Calculated properties

Crystal	Symmetry	System	Theory	Remark	Result	experimental value
Ti-Rh compound TiRh2	Cmmm	(100) surface plane, 7.6 Å film	HISS+SOC	-	density of states N(E) averaged over approximately E_F ± 0.2 eV 0.407 states/eV per atom	-
GeSb3Se6	P1	Cl_Se defect (next to 1 Ge and 1 Sb), 1 in 18	BEEF-vdW	doubtful: it includes the strain energy of another functional's geometry	substitutional energy -0.85 eV	-
A15 V3Sn	-	In_V defect, 1 in 24	HSE12s	-	density of states N(E) averaged over approximately E_F ± 0.4 eV 0.583 states/eV per atom	-
cubic Laves phase TiCr2	-	In_Ti defect, 1 in 8	OFR2	-	substitutional energy 1.17 eV	-
ZnPb3Si2	Pn-3m	-	rSCAN	doubtful: it includes the strain energy of another functional's geometry	E_f 0.45 eV atom⁻¹	-
mercury phosphide HgP2	P4_32_12	(001) surface plane, 19.6 Å film	HISS	doubtful: it includes the strain energy of another functional's geometry	surface energy 0.41 J/m^2	-
calcium silver zinc fluoride CaAg2ZnF8	C2/m	-	DFT-PBEsol	-	density of states N(E) averaged over approximately E_F ± 0.4 eV 0.405 states/eV per atom	-
Hf6Zn4InPb	I4/mmm	-	MACE-MPA-0 (machine-learned potential)	-	aggregate shear-wave velocity V_S 1.764 km s⁻¹; elastic-constant Debye temperature T_D 218.8 K	-
(010)-oriented Ga6P2As3Sb surface	Cm	17.9 Å film	DFT-HSE06	-	surface energy 0.60 J/m^2	-
LaTeO4F	C2/m	-	SG4	-	average electronic part of the relative permittivity 3.030; static refractive index n(0) averaged over directions 1.741	-
titanium nickel phosphide Ti4Ni2P3	Amm2	-	DFT-PBEsol	-	mean atomic volume 12.8 Å³ per atom	-
Mo2SSe2Te	P-6m2	neutral Mo vacancy (next to 3 Se and 3 Te), 36-atom cell	N12	doubtful	cell spin magnetic moment 0.101 Bohr magnetons; largest atomic spin magnetic moment 0.016 Bohr magnetons	-
Ca2Rh3P	R-3m	Ni substituting for Rh, 1 in 12	MACE-MPA-0 (machine-learned potential)	-	substitutional energy 0.40 eV	-
Sr-Pt-Au compound Sr6Pt2Au	P-31m	(10-11) surface plane, 9.5 Å film	SOGGA	-	work function Φ 2.57 eV	-
BaRh2Si9	P-1	neutral Rh vacancy (site 2 of 2), 48-atom cell, from the pure elements	DFT-PBEsol	-	E_form 4.53 eV	-
W-Rh-Pt compound WRhPt	I4mm	(100) surface plane, 6.9 Å film	DFT-PBEsol	-	computed electronic band gap 0.00 eV	-
Ti-Ta-Nb-Ru compound Ti2Ta2NbRu5	P4/mmm	(110) surface plane, 8.6 Å film	DFT-r2SCAN	-	density of states N(E) averaged over approximately E_F ± 0.2 eV 0.650 states/eV per atom	-
Zr-Pd-Sn compound ZrPdSn	Pnma	(010) surface plane, 4.5 Å film	vdW-DF3-opt2	-	work function Φ 4.63 eV	-
ordered Sn0.375Ge0.375Si0.25	Pmm2	-	DFT-HSE06	-	computed width of the largest electronic gap close to E_F 0.244 eV; computed energy gap between occupied and unoccupied states 0.244 eV	-
Pb2CdSeTe2	P-3m1	Bi_Te defect, 1 in 8	SCAN	doubtful: it includes the strain energy of another functional's geometry	substitutional energy 1.52 eV	-
(100)-oriented ordered HgSe0.4Te0.6 surface	I-4m2	9.0 Å film	PBEsol+D3(BJ)	-	ionisation energy 5.04 eV	-
(110)-oriented Ga3N2P surface	Cmc2_1	10.2 Å film	DFT-HSE06	-	computed electronic band gap 2.63 eV	-
ULa2O6	P-3m1	(11-20) surface, 3.9 Å film	DFT-r2SCAN	-	surface energy 0.72 J/m^2	-
molybdenum nitride Mo3N2	R-3m	-	r2SCAN+rVV10	-	mean atomic volume 11.1 Å³ per atom	-
Sn2Si4C3Ge3	Pm	neutral Si-on-Sn antisite (next to 1 C), 24-atom cell, from the pure elements	vdW-DF2	doubtful: it includes the strain energy of another functional's geometry	E_form -1.53 eV	-
KLiCu2Cl4	I222	-	HISS	-	computed electronic band gap 4.41 eV	-
Ru-Co-Ni-Al compound Ru3CoNiAl5	P4mm	-	DFT-PBEsol	-	mean atomic volume 12.6 Å³ per atom	-
Ni-Au-Sn compound Ni4Au2Sn7	C2/m	(100) surface plane, 13.2 Å film	DFT-PBEsol	-	density of states N(E) averaged over approximately E_F ± 0.2 eV 0.463 states/eV per atom	-
cobalt vanadium oxide CoVO4	C2/m	(001) surface plane, 17.8 Å film	HISS	-	computed electronic band gap 3.35 eV	-
cadmium mercury zinc telluride CdHgZn3Te5	R3m	(11-20) surface plane, 8.8 Å film	DFT-r2SCAN	-	E_vac − E_CBM 3.71 eV	-
tantalum molybdenum nitride TaMoN	P4/nmm	-	PET-MAD-S 1.6 (machine-learned potential)	-	mean atomic volume 12.4 Å³ per atom	volume = 12.34 Å³/atom (diffraction)
Ba2Al	P-62m	(10-10) surface, 22.7 Å film	DFT-r2SCAN	-	average nearest-neighbor distance ⟨d_NN⟩ 3.340 Å; separation of the film's two opposite outermost atomic planes 20.79 Å; minimum distance between any two atoms 2.674 Å	-